* OsPd8 in I4/mmm: LDA calculated VBM–CBM gap 0.00 eV
* CuS2C2O6F6 in P-1, -0.5% uniaxial strain along [010]: HSE06+D3(BJ) calculated VBM–CBM gap 3.84 eV
* CaSc2O4 in Pnma, +5.4% shear strain between [100] and [010]: HSE06 calculated VBM–CBM gap 5.22 eV
* Ta4GaGeC2 in P-6m2, on the lattice of V4GaGeC2: LAK calculated VBM–CBM gap 0.00 eV
* monoclinic C₂₀H₁₂F₂N₄O₄ in C2/c, +1% equibiaxial strain in (100): r2SCAN+D3(BJ) calculated VBM–CBM gap 1.65 eV
* monoclinic cesium uranyl chloride (Cs₂UO₂Cl₄) in C2/m: r2SCAN calculated VBM–CBM gap 2.58 eV
* tetragonal Co₂MnGa in P4/mmm, P4/mmm (form 1) before relaxation: r2SCAN calculated VBM–CBM gap 0.00 eV [experimental value: Co2MnGa (Fm-3m): band gap = 0 eV (a metal, no gap)]
* tetragonal Cs₅CoSeO₂ in P4/mmm: GW (G0W0@HSE06) calculated VBM–CBM gap 1.40 eV